First-principles data

PET-OMAD-S+D3(BJ) (machine-learned potential) gives pyrochlore-type Sc2Si2O7 a volume of 9.0 Å³/atom. Experimentally, Sc2Si2O7 (C2/m) has a volume of 11.47 Å³/atom (diffraction). DFT-PBEsol gives LaPdIn2Si [Imm2] a density of states within about 0.2 eV of the Fermi level of 0.262 states/eV per atom, a shear modulus (Hill average) of 39.60 GPa, a Young's modulus (Hill average) of 103.3 GPa, a Drude plasma energy (mean over directions) of 3.388 eV, a resistivity times mean free path, ρλ (mean over directions) of 27.41 10⁻¹⁶ Ω m² and a Poisson's ratio (Hill average) of 0.304.